compound  space group  system  theory  remark  result  measured
W2MoAu2Si5  #59  temperature: 800  PET-MAD, by classical dynamics  -  average coefficient of linear thermal expansion between 300 K and 800 K from MD simulations using a universal machine-learning potential 11.6 ppm/K  -
HfAsN  Cmcm  (021) surface  r2SCAN  -  work function Φ 4.42 eV  -
Pb10Ir6O27  R3m  -  r2SCAN  -  D_calc 10.56 g/cm³; energy above the lowest-energy combination of other phases 19 meV atom⁻¹; cohesive energy 4.52 eV/atom; electronic density of states at the Fermi level N(EF) 0.23 per eV per atom  -
Ta4Co8Ga3Al  P4/mmm  -  r2SCAN  -  G 110 GPa; elastic modulus (E) 283 GPa  -
Ca3TeO6 (calcium orthotellurate)  #206  -  HSE06  -  calculated direct gap Eg^dir 3.54 eV; calculated band gap including spin-orbit coupling 3.44 eV  -
Rh3Hg2P  #213  -  PBEsol  -  compression modulus 187 GPa  -
Ca4TeO7  P21  (001) surface  RPBE  -  H adsorption energy (RPBE) -0.18 eV  -
MgTeO3  Pnma  -  r2SCAN+U  -  D_calc 5.47 g/cm³; energy above the lowest-energy combination of other phases 62 meV atom⁻¹  -
C4N4S3  #60  (101)-oriented surface  r2SCAN+rVV10  -  surface formation energy 0.16 J m⁻²  -
Mg4HgS5  #87  -  r2SCAN+rVV10  -  D_calc 4.16 g/cm³; energy above the lowest-energy combination of other phases 65 meV atom⁻¹; cohesive energy 3.68 eV/atom  -
HfZr2CTe  #63  (010)-oriented surface  RPBE  -  O adsorption energy (RPBE) -2.70 eV  -
Si4O5(BO3)2  #1  -  r2SCAN+rVV10  -  compression modulus 32 GPa  -
Hf4Ta3CuC8  R-3m  no spin  r2SCAN  -  ΔEf -0.58 eV/atom  -
Ti3Nb2WO14  #12  -  r2SCAN+rVV10  -  magnetic moment per atom 0.00 μB per atom  -
HgTe (mercury telluride)  #154  (10-10)-oriented surface  r2SCAN+rVV10  -  surface formation energy 0.29 J m⁻²  -
LaNiC2 (lanthanum nickel carbide)  #38  -  optB86b-vdW  -  magnetic moment per atom 0.00 μB per atom  -
Zn2(C2H8N2)(HPO3)2  #14  -  r2SCAN  -  volume per atom 10.2 Å^3/atom  volume 10.21 Å³/atom (298 K, diffraction)
VSbO5  P21/m  -  r2SCAN+rVV10  -  compression modulus 68 GPa  -
InSn2Te2I  Cmcm  -  r2SCAN+rVV10  -  ΔEf -0.33 eV/atom  -
Ac2O3  I-42d  -  r2SCAN  -  D_calc 8.01 g/cm³; energy above the lowest-energy combination of other phases 80 meV atom⁻¹; cohesive energy 6.63 eV/atom  Ac2O3 (P-3m1): density 9.19 g/cm³ (printed as specific gravity)
ScGaS3  #159  (0001)-oriented surface  r2SCAN+rVV10  may be polar  surface formation energy 0.23 J m⁻²  -
Co2NiSi  #119  -  r2SCAN  -  maximum magnetic moment on an individual atom 1.54 Bohr magnetons; net magnetization 0.75 T; abs((N_↑ − N_↓)/(N_↑ + N_↓)) at EF 35 %  -
Mg2CuZn3  #194  -  r2SCAN  -  volume per atom 15.4 Å^3/atom  -
SrCa2B12O21  #31  -  r2SCAN  -  elastic modulus (E) 294 GPa  -
ScZrSi3Cl  #63  (010)-oriented surface  r2SCAN  -  surface formation energy 0.07 J m⁻²  -
Na2Ir3O8  #12  -  r2SCAN  -  magnetic moment per atom 0.00 μB per atom  -
TaNiAl  #216  -  HSE06  -  calculated direct gap Eg^dir 0.21 eV; calculated band gap including spin-orbit coupling 0.09 eV  -
PdPtSe2  #84  -  r2SCAN+rVV10  -  ΔEf -0.37 eV/atom  -
Ba2SrCu2Sc2O5Se2  Cmmm  -  r2SCAN  -  volume per atom 16.8 Å^3/atom  -
SnP2N4  Cmm2  -  r2SCAN+rVV10  -  volume per atom 13.5 Å^3/atom  -
La2O3 (lanthanum oxide)  #11  -  r2SCAN  -  G 22 GPa; elastic modulus (E) 59 GPa  -
K12BiNb3O16  #160  (13-41)-oriented surface  r2SCAN  -  surface formation energy 0.43 J m⁻²  -